HSE06+D3(BJ) run on PAt3 (space group R-3) finished: calculated electronic band gap = 2.2 eV
evGW@r²SCAN run on Mg2AgAlTe4 (space group I-42m), -1.5% biaxial strain in the (100) plane, other dimensions held finished: calculated electronic band gap = 3.4 eV
PBEsol run on LiZnIn (space group C2/m) finished: calculated electronic band gap = 0.0 eV
PBEsol+DMFT run on Ni3Co3Ga2 (space group Pmmm), +3.6% biaxial strain in the (001) plane finished: calculated electronic band gap = 0.0 eV
HSE06 run on HgZnSeTe (space group C2), P1 order with 67% unlike pairs finished: calculated electronic band gap = 0.9 eV
HSE06 run on MgCrF5 (space group C2/c) finished: calculated electronic band gap = 4.8 eV
LDA run on Ca2Ag7AuP4 (space group Pm), -2.4% biaxial strain in the (001) plane finished: calculated electronic band gap = 0.0 eV
r2SCAN run on TiAl3-type Pd3In, -3% biaxial strain in the (001) plane finished: calculated electronic band gap = 0.0 eV
HISS run on MnAl6Pb2 (space group P-62m) finished: calculated electronic band gap = 0.0 eV
GW (G0W0 from PBE) run on Sb (space group Im-3m), at 2 GPa finished: calculated electronic band gap = 0.0 eV; vs measured: Sb (amorphous) at ambient pressure: band gap = 0.1 eV
PBEsol run on Cd3Hg5S7Se (space group P3m1) finished: calculated electronic band gap = 0.0 eV
HSE06 run on Lu9Al3O2 (space group P-3m1), on the lattice of Sc9Al3O2 finished: calculated electronic band gap = 0.0 eV
HSE06 run on MgAlInHfO6 (space group R3) finished: calculated electronic band gap = 5.4 eV
BEEF-vdW run on TiBi2Sb (space group Cmc2_1) finished: calculated electronic band gap = 0.0 eV
LAK run on Sr2GeO4 (space group I4/mmm) finished: calculated electronic band gap = 3.7 eV
mBJ run on C6H4S4 (space group P21/c) finished: calculated electronic band gap = 2.3 eV
PBEsol run on TaNbC2 (space group P-6m2), at 20 GPa finished: calculated electronic band gap = 0.0 eV
PBEsol+DMFT run on In2CuMnS4 (space group Amm2) finished: calculated electronic band gap = 0.0 eV
r2SCAN run on CsTaI3 (space group P63/mmc) finished: calculated electronic band gap = 0.0 eV
evGW0@r²SCAN run on CdTiO3 (space group Pnma), +0.8% uniaxial strain along [001] finished: calculated electronic band gap = 3.9 eV; vs measured: unstrained CdTiO3 (Pnma): band gap = 2.8 eV (powder, diffuse reflectance)
HSE06 run on MnB2 (space group P6/mmm), +1.2% uniaxial strain along [0001] finished: calculated electronic band gap = 0.0 eV; vs measured: unstrained MnB2 (P6/mmm): band gap = 0 eV (a metal, no gap)
PBEsol+DMFT run on FeCoPd6 (space group P4/mmm), -2.25% biaxial strain in the (001) plane finished: calculated electronic band gap = 0.0 eV
HSE06+D3(BJ) run on N2SeS2O2 (space group C2/c) finished: calculated electronic band gap = 2.4 eV
AK13 run on C2H18CdN2O12S2 (space group P-1), +1.6% biaxial strain in the (001) plane, other dimensions held finished: calculated electronic band gap = 6.2 eV